Calculated properties

At the DFT-r2SCAN level, MnCoSb (P-43m) shows a largest local moment of 3.80 μ_B, a magnetization of 1.14 T, a Fermi-level spin polarization magnitude of 5 % and an energy of the lowest non-ferromagnetic order relative to the ferromagnetic state of 31 meV per magnetic atom. As measured, MnCoSb (Fm-3m) has a saturation moment per atom of 1.333 μB (magnetization).

At the DFT-r2SCAN level, ScTiFe₃Al (P6₃mc) shows a largest local moment of 2.27 μ_B, a magnetization of 0.52 T and a Fermi-level spin polarization magnitude of 32 %.

According to r²SCAN+U+rVV10, MnMoBr₆ (P312) has a largest local moment of 4.32 μ_B, a magnetization of 0.37 T, a Fermi-level spin polarization magnitude of 100 % and an energy of the lowest non-ferromagnetic order relative to the ferromagnetic state of 26.1 meV per magnetic atom.

At the DFT-r2SCAN level, Sr2CoSi2O7 (P-421m) shows a largest local moment of 2.45 μ_B, a magnetization of 0.00 T and an energy of the lowest non-ferromagnetic order relative to the ferromagnetic state of -6 meV per magnetic atom. Measurements on Sr2CoSi2O7 (P-421m) find an ordered moment of 2.86 μB (single crystal, for Co, 2.3 K, single-crystal neutron diffraction) and a saturation moment per atom of 0.2917 μB (single crystal, in a saturating field, 2 K, high-field magnetization up to 32 T).

At the r²SCAN+rVV10 level, KTi₃Cl₆ (R-3) (remark: the magnetic order is undecided) shows a largest local moment of 1.51 μ_B and a magnetization of 0.00 T.

At the DFT-PBEsol level, ScVH₆ (P4/mmm) (remark: the magnetic order is undecided) shows a largest local moment of 0.24 μ_B, a magnetization of 0.09 T, a Fermi-level spin polarization magnitude of 12 % and an energy of the lowest non-ferromagnetic order relative to the ferromagnetic state of 3 meV per magnetic atom.

At the DFT-r2SCAN level, MnCoAlB2 (Cmcm) (remark: the magnetic order is undecided) shows a largest local moment of 1.85 μ_B, a magnetization of 0.71 T, a Fermi-level spin polarization magnitude of 25 % and an energy of the lowest non-ferromagnetic order relative to the ferromagnetic state of -0.3 meV per magnetic atom.

At the DFT-PBE level, RbGd₂CuSe₄ (Cmcm) shows a largest local moment of 6.87 μ_B, a magnetization of 0.00 T and an energy of the lowest non-ferromagnetic order relative to the ferromagnetic state of -8 meV per magnetic atom.

According to DFT-r2SCAN, Mn₂RuRh₃Ge₂ (P4/nmm) has a largest local moment of 3.85 μ_B, a magnetization of 0.97 T, a Fermi-level spin polarization magnitude of 83 % and an energy of the lowest non-ferromagnetic order relative to the ferromagnetic state of 15.5 meV per magnetic atom.

According to r²SCAN+U, NaFeGeO4 (Pc) has a largest local moment of 3.82 μ_B, a magnetization of 0.00 T and an energy of the lowest non-ferromagnetic order relative to the ferromagnetic state of -5.2 meV per magnetic atom.

At the r²SCAN+U level, FeSbOF6 (Ima2) shows a largest local moment of 4.09 μ_B, a magnetization of 0.00 T and an energy of the lowest non-ferromagnetic order relative to the ferromagnetic state of -1 meV per magnetic atom.

At the DFT-r2SCAN level, GdRuSi2 (P21/m) shows a largest local moment of 7.08 μ_B, a magnetization of 0.00 T, a Fermi-level spin polarization magnitude of 0.0 % and an energy of the lowest non-ferromagnetic order relative to the ferromagnetic state of -4 meV per magnetic atom.

At the DFT-PBE level, CmB6 (Pm-3m) shows a largest local moment of 6.52 μ_B, a magnetization of 0.00 T, a Fermi-level spin polarization magnitude of 0.0 % and an energy of the lowest non-ferromagnetic order relative to the ferromagnetic state of -11 meV per magnetic atom.

At the DFT-r2SCAN level, SrCo2H6 (Fd-3m) shows a largest local moment of 0.89 μ_B, a magnetization of 0.32 T, a Fermi-level spin polarization magnitude of 100 % and an energy of the lowest non-ferromagnetic order relative to the ferromagnetic state of 45 meV per magnetic atom.

At the DFT-r2SCAN level, ScCo3B2 (P6/mmm) shows a largest local moment of 0.54 μ_B and a Fermi-level spin polarization magnitude of 4 %.

According to DFT-r2SCAN, NaV₃C₂O₂ (P6₃/mmc) has a largest local moment of 0.92 μ_B, a magnetization of 0.00 T, a Fermi-level spin polarization magnitude of 0.0 % and an energy of the lowest non-ferromagnetic order relative to the ferromagnetic state of -22 meV per magnetic atom.